Simulation summary

With HSE06, we obtain for KRuBr5 (No. 2) a theoretical band gap of 1.27 eV. With GW (G0W0 from r2SCAN), we obtain for Cu3VO4 (No. 121) a theoretical band gap of 1.12 eV. As measured, it has an optical gap of 1.17 eV (roughly, at an unstated temperature, by diffuse reflectance, on a powder). With G0W0 from PBE, we obtain for CsCuZrS3 (Cmcm) (on the r2SCAN structure) a theoretical band gap of 1.76 eV. Experimentally, it has a band gap of 1.42 eV (diffuse reflectance). With GW (G0W0 from r2SCAN), we obtain for PtSi3P2 (P1) a theoretical band gap of 1.00 eV. With HSE06, we obtain for a configurationally random alloy of SrZr0.875Hf0.125O3 (No. 62) a theoretical band gap of 5.36 eV. With GW (G0W0 from HSE06), we obtain for Cu2CdGeTe3Se (No. 8) a theoretical band gap of 0.90 eV. With G0W0 from PBE, we obtain for zircon DyVO4 (on the r2SCAN structure) (remark: 4f levels left out) a theoretical band gap of 4.93 eV. When DyVO4 (I41/amd) is measured, the band gap is 3.65 eV (powder, diffuse reflectance). Calculations on CuAuAl2O4 (No. 187) with GW (G0W0 from r2SCAN) yield a theoretical band gap of 2.39 eV.